Simulation summary

[DFT (r2SCAN)] Ba2ScBiSn2O9 (Cmmm): cell volume per atom = 13.9 Å3/atom
[DFT (r2SCAN)] Y2FeAu intermetallic (#123): spin polarisation of the electronic states near the Fermi level = -26.12 %
[DFT-PBEsol] Mn2FeSi (I4/mmm) (remark: doubtful): calculated Eg = 0.00 eV
[PET-OMat-S (machine-learned potential)] calcium lanthanum indium sulfide Ca2LaInS4 (#10), +2.4% biaxial strain in the (001) plane: total energy per atom referenced to zero strain = 6.819 meV/atom, mean in-plane stress σ∥ (positive = tensile) = 1.730 GPa
[rVV10] ordered Sn0.75Ge0.25 (#122): DOS within ~0.2 eV of EF = 0.511 states/eV per atom
[HISS+SOC] scandium zirconium titanium germanide ScZr4TiGe4 (#83): cell volume per atom = 18.7 Å3/atom
[hybrid DFT (HSE06)] C2Hf5P2Zr (#38), +3% biaxial strain in the (100) plane, other dimensions held: DOS within ~0.2 eV of EF = 0.317 states/eV per atom, total energy per atom referenced to zero strain = 34.46 meV/atom, mean in-plane stress σ∥ (positive = tensile) = 10.75 GPa
[DFT (LDA)] copper selenide CuSe (#12) (remark: doubtful: it relaxed to a cell whose proportions differ from the given one's by over 8%): DOS within ~0.2 eV of EF = 0.460 states/eV per atom, mean magnitude of the group velocity on the Fermi surface = 7.749 10⁵ m/s
[DFT (r2SCAN)] MgZr3C (Pm-3m): formation energy per atom = -0.44 eV atom⁻¹
[hybrid DFT (HSE06)] Ru4CoAu4 intermetallic (#139), -1.2% biaxial strain in the (100) plane: calculated Eg = 0.00 eV
[SCAN] Ca2OS (#122): calculated lowest direct bandgap = 3.838 eV
[optB88-vdW] Po3Sc4Te (#221): formation energy per atom = -0.87 eV atom⁻¹
[DFT (r2SCAN)] ordered Sr0.25Ca1.75Ni (#1), +4.5% biaxial strain in the (100) plane: DOS within ~0.4 eV of EF = 0.815 states/eV per atom, total energy per atom referenced to zero strain = 14.34 meV/atom, mean in-plane stress σ∥ (positive = tensile) = 1.486 GPa
[DFT (r2SCAN)] NO2SiY (#74): conduction-band effective mass = 0.58 mₑ
[DFT-PBEsol] GdFeO3-type LaO3Ti, +1.6% uniaxial strain along [001], other dimensions held: DOS within ~0.4 eV of EF = 0.477 states/eV per atom, total energy per atom referenced to zero strain = 2.599 meV/atom, stress along the uniaxial loading direction (positive for tension) = 4.404 GPa
[DFT-PBEsol] FeW3 (Fm-3m) (remark: without LO-TO splitting): top zone-centre optical mode = 207 cm^-1
[hybrid DFT (HSE06)] Zn2Ge3 (C2/m), on the lattice of Mg2Ge3: DOS within ~0.2 eV of EF = 0.411 states/eV per atom
[MN15-L] BrO6SrTl (#149), on the lattice of SrTlO6I: calculated lowest direct bandgap = 1.605 eV
[DFT (r2SCAN)] silver copper oxide AgCuO2 (#14): cell volume per atom = 11.6 Å3/atom [experimental value: volume = 11.88 Å³/atom (diffraction)]
[vdW-DF3-opt1] Se (#221): bulk modulus K = 79 GPa [experimental value: Se (phase not stated): bulk modulus = 9.1 GPa (298 K, isothermal)]
[GW (G₀W₀@r2SCAN)] K2O4PTl (#44): calculated Eg = 5.84 eV
[PET-OMat-S (machine-learned potential)] YPt2Sn intermetallic (#194): formation energy per atom = -1.02 eV atom⁻¹
[RS-DDH] zirconium hafnium platinum sulfide ZrHf2PtS8 (#156): calculated Eg = 1.24 eV
[hybrid DFT (HSE06)] ordered RbTe0.75Se0.25 (#6), +1.5% biaxial strain in the (001) plane: calculated Eg = 1.73 eV
[r2SCAN+D3(BJ)] C22H18Cl2N2Pd (#2), at 2 GPa: calculated Eg = 2.73 eV
[SevenNet-0 (machine-learned potential)] copper manganese oxide CuMnO2 (#2), +2% uniaxial strain along [100], other dimensions held: total energy per atom referenced to zero strain = 2.412 meV/atom, stress along the uniaxial loading direction (positive for tension) = 3.039 GPa
[HLE17] barium nickel palladium phosphide Ba2Ni3PdP8 (#115): DOS within ~0.4 eV of EF = 0.367 states/eV per atom
[DFT-PBEsol] calcium zirconium nitride CaZrN2 (#166): Debye temperature derived from elastic moduli = 713.3 K
[optB88-vdW] AuBrGaI3 (#1): cell volume per atom = 37.8 Å3/atom
[MACE-MPA-0 (machine-learned potential)] calcium molybdenum tungsten oxide Ca6MoW3O18 (#146) (remark: without LO-TO splitting): top zone-centre optical mode = 787 cm^-1
[r2SCAN+rVV10] Ti2VSn (P42/mmc): DOS within ~0.4 eV of EF = 0.953 states/eV per atom, maximum local spin moment = 2.008 μB
[DFT-PBEsol] Bi2MgMn4Pd8Zn (#12): lowest optical-branch frequency at the BZ center (negative for an imaginary mode) = 40.74 cm^-1